| Compound | Space group | Case | measured | Theory | Remark | Highest optical phonon frequency at Γ [cm⁻¹] |
|---|---|---|---|---|---|---|
| Nb3Mo3NiAl | Pmm2 | - | - | PET-OMat-S (machine-learned potential) | without LO-TO splitting | 335 |
| beta-Si3N4 | P63/m | +2.25% shear strain between [0001] and [1-100] | unstrained Si3N4 (beta, P63/m): highest zone-centre phonon = 1045 cm⁻¹ (ceramic, 300 K, micro-Raman) | DFT-r2SCAN | without LO-TO splitting | 1069 |
| rhombohedral ordered In1.5Ga0.5Se3 | R3 | on the lattice of In3GaS6 | - | DFT-PBEsol | without LO-TO splitting | 281 |
| monoclinic Be5NbO6 | C2/m | - | - | DFT-r2SCAN | without LO-TO splitting | 1164 |
| C15 TaV2 | Fd-3m | +1.6% biaxial strain in the (111) plane | - | DFT-r2SCAN | without LO-TO splitting | 354 |
| MgCdZnTe3 | R3m | - | - | DFT-PBEsol | without LO-TO splitting | 264 |
| rhombohedral VMoF6 | R-3 | +2.25% uniaxial strain along [11-20] | - | MACE-MPA-0 (machine-learned potential) | without LO-TO splitting | 539 |
| rhombohedral ordered CdS0.4Se0.4Te0.2 | R3m | - | - | DFT-r2SCAN | without LO-TO splitting | 237 |
| tetragonal HfPdCuGa2 | I-4m2 | on the lattice of HfPdCuSi2 | - | DFT-r2SCAN | without LO-TO splitting | 345 |
| trigonal ordered In0.5Ga0.25Al0.25P | P3m1 | - | - | GFN1-xTB (tight binding) | without LO-TO splitting | 381 |
| hcp Al | P6_3/mmc | +1.2% shear strain between [1-100] and [0001] | - | DFT-HSE06 | without LO-TO splitting | 308 |
| CoBi2O6 | P-31m | +0.8% uniaxial strain along [0001] | - | DFT-PBEsol | doubtful: the cells may be in different spin or electronic states, so their differences needn't come from the stated change; without LO-TO splitting | 479 |